Simulation summary

r2SCAN gives SrCo2GeN [Cmcm] a maximum ρλ over the transport axes of 31.2 ×10⁻¹⁶ Ω m².

r2SCAN predicts that GaAsO4 [C222_1] has a band gap pressure coefficient of -0.1 meV/GPa, a theoretical band-gap deformation potential dE_g/d ln V of 0.00 eV, a theoretical V(∂Eg^dir/∂V) of 0.00 eV and a bulk modulus of elasticity of 18.2 GPa.

r2SCAN gives alpha-Fe6Ga5 a ⟨V_Bader⟩(Fe) of 12.2 Å^3 and a ⟨V_Bader⟩(Ga) of 14.3 Å^3.

r2SCAN predicts that the calcium ruthenium antimonide CaRu2Sb2 [I4/mmm] has an interband ε2 at 0.5 eV of 13, an interband ε2 at 0.75 eV of 15, an interband ε2 at 1 eV of 13, an interband ε2 at 1.25 eV of 16, an interband ε2 at 1.5 eV of 19 and an interband ε2 at 2 eV of 17.

r²SCAN+U gives the calcium neptunium vanadium oxide Ca2NpVO6 [P2_1/c] a mean atomic volume of 12.7 Å^3/atom.

r2SCAN gives LaRhGeF [P4/nmm] a mean atomic volume of 18.1 Å^3/atom.

r2SCAN gives intermetallic Ca4Pt [I4_1/amd] (remark: metallic, and in good metals electrons carry most of the heat) a Pugh's ratio B/G of 1.81, a speed of sound (longitudinal) of 3.81 km s⁻¹, a speed of sound (transverse waves) of 2.15 km s⁻¹, a Debye velocity of 2.39 km s⁻¹, a Debye characteristic temperature of 218 K and a minimum lattice thermal conductivity of 0.42 W/(m K).

HSE06 predicts that the zinc manganese oxide Zn2Mn3O8 [C2/m] has a maximum magnitude of the atomic-sphere moment μ(Mn) of 2.65 μB.

r²SCAN shifted to the HSE06 gap gives the rubidium potassium rhodium hydride Rb2KRhH6 [Fm-3m] a long-wavelength refractive index of 1.79, an optical dielectric constant of 3.22, a refractive index n (λ = 589 nm) of 1.84, an Abbe number (νd) of 27, a photon energy at which the direct absorption coefficient reaches 1 μm⁻¹ of 5.12 eV and a theoretical absorption onset relative to the band gap of 0.67 eV.

r²SCAN+rVV10 gives La6SiTe5 [C2/m] a Fermi-level DOS including spin-orbit effects of 0.52 per eV per atom.

r2SCAN predicts that LuNi2Si2 [I4/mmm] has a shear elastic modulus of 75.0 GPa, a modulus of elasticity in tension of 193 GPa, a Poisson's ratio (μ) of 0.29, a theoretical density of 8.12 g/cm^3, a bulk modulus of elasticity of 152 GPa and a universal anisotropy factor AU of 0.23.

r2SCAN predicts that the ruthenium iridium fluoride RuIrF6 [P312] has a 4d-projected electron count per Ru site in the occupied bands of 6.1, a band center ε_4d − E_VBM of occupied Ru states of -2.26 eV, a 5d-projected electron count per Ir site in the occupied bands of 6.9, a band center ε_5d − E_VBM of occupied Ir states of -2.37 eV, a 2p-projected electron count per F site in the occupied bands of 5.5 and a band center ε_2p − E_VBM of occupied F states of -5.91 eV.

r²SCAN shifted to the HSE06 gap predicts that Ca2MgWO6 [C2/m] has a photon energy at which the direct absorption coefficient reaches 1 μm⁻¹ of 4.94 eV, a theoretical absorption onset relative to the band gap of 0.26 eV, a photon energy at which the direct absorption coefficient reaches 10 μm⁻¹ of 5.16 eV, an absorption coefficient at 589 nm from direct transitions of 0.00 per μm and a photovoltaic efficiency limit of a 0.5 μm film from direct optical transitions of 0.0 %.

r2SCAN predicts that the francium bismuth fluoride Fr2BiF6 [P-3m1] has a 6s-projected electron count per Bi site in the occupied bands of 1.5, a band center ε_6s − E_VBM of occupied Bi states of -8.20 eV, a 6p-projected electron count per Bi site in the occupied bands of 0.9, a band center ε_6p − E_VBM of occupied Bi states of -4.85 eV, a 2p-projected electron count per F site in the occupied bands of 5.6 and a band center ε_2p − E_VBM of occupied F states of -3.20 eV.

r²SCAN+rVV10 gives C16H30Al2N2O2 [P-1] an electron DOS mass mde of 3.8 m₀, a 300 K effective density of conduction-band states NC of 1.9e+20 cm⁻³, an energy offset of the second conduction band from the first of 0.13 eV, a hole mass of 5.0 m₀, a valence-band density-of-states effective mass of 4.6 m₀ and an effective valence band density of states (300 K) of 2.5e+20 cm⁻³.

r²SCAN+rVV10 predicts that Ba4TeSe3 [Pmmm] has a dNN(Ba–Se) of 3.27 Å and a dNN(Ba–Te) of 3.36 Å.

r2SCAN gives the potassium cerium neptunium nitride K3Ce2NpN6 [C2/m] a ⟨V_Bader⟩(K) of 19.9 Å^3, a ⟨V_Bader⟩(Ce) of 17.6 Å^3, a ⟨V_Bader⟩(Np) of 14.8 Å^3 and a ⟨V_Bader⟩(N) of 16.5 Å^3.

r²SCAN+rVV10 predicts that C2H12CuN8O8 [C2/c] has a mean atomic volume of 8.7 Å^3/atom. As measured, C2H12CuN8O8 (C2/c) has a volume of 9.35 Å³/atom (293 K, diffraction).

HSE06 gives the potassium cadmium nickel chloride KCdNiCl6 [C2] a maximum magnitude of the atomic-sphere moment μ(Ni) of 1.08 μB.

r²SCAN+rVV10 predicts that CsCeS2Cl [P2_1/m] has a hull distance of 113 meV per atom, an E_coh per atom of 4.58 eV/atom and a theoretical density of 3.76 g/cm^3.

r2SCAN predicts that the strontium nickel silicide SrNi6Si4 [P-6m2] has a C_abs/V of a small sphere in water (400–700 nm) of 19 μm²/μm³ and a C_abs/V of a small sphere in water (700–1350 nm) of 7.1 μm²/μm³.

r2SCAN predicts that intermetallic Ti2FeCo3 [R-3m] has a net spin moment of 0.78 μB/atom.

r²SCAN+U gives the strontium iron molybdenum oxide Sr5Fe4MoO15 [C2/m] a shear elastic modulus of 86.1 GPa, a modulus of elasticity in tension of 219 GPa, a Poisson's ratio (μ) of 0.27, a theoretical density of 5.56 g/cm^3, a bulk modulus of elasticity of 161 GPa and a universal anisotropy factor AU of 0.25.

r2SCAN predicts that intermetallic ZrCu5Al7 [Imm2] has a C_abs/V of a small sphere in water (400–700 nm) of 10 μm²/μm³ and a C_abs/V of a small sphere in water (700–1350 nm) of 4.4 μm²/μm³.